DFT results

At the r2SCAN+rVV10 level, GaCo2Ta2Sb in Pmc21 shows a shear modulus G of 64 GPa and a tensile modulus of 170 GPa.
At the r²SCAN level, NbLiNa2O4 in P2/c shows a net magnetic moment μ of 0.00 μB per atom.
At the r2SCAN+U level, SnNiF4 in P-1 shows a calculated min. direct gap of 3.57 eV.
According to r²SCAN, CsGdF4 in Cmcm has a compression modulus of 27 GPa.
According to HSEsol, bismuth tungstate (Bi2WO6) in Pca21 has a formation energy from the elements of -1.71 eV per atom. When it is measured, the formation enthalpy is -1441 kJ/mol, or -1.659 eV/atom (oxide-melt solution calorimetry).
According to HSE, Ag2CuTaS4 in P-42m has a calculated min. direct gap of 3.30 eV and a calculated fundamental gap including spin–orbit effects of 2.80 eV.
According to r²SCAN, KGd(CO3)2 in C2/c has an atomic volume of 13.6 Å3/atom.
According to r²SCAN, the (110) face of holmium pyrogermanate (Ho2Ge2O7) in C2/m (remark: 4f levels left out) has an ionisation energy of 6.88 eV.
According to r²SCAN, Sn16MoGe15Si31As in P1 has a maximum local magnetic moment of 1.83 μ_B and an energy change from FM to the most stable non-FM ordering of -2 meV per magnetic atom.
According to r2SCAN+rVV10, Mg2GeTe4 in Pnma has a density ρ of 4.95 g cm⁻³, a formation energy with respect to competing phases of 26 meV atom⁻¹ and an E_coh of 3.12 eV per atom.
At the r2SCAN+rVV10 level, the (100) face of Ag2Tb5Sb in I4/mcm shows a work function Φ of 3.23 eV.
At the r²SCAN level, LaBiAl2O6 in Cmc21 shows a density ρ of 7.53 g cm⁻³.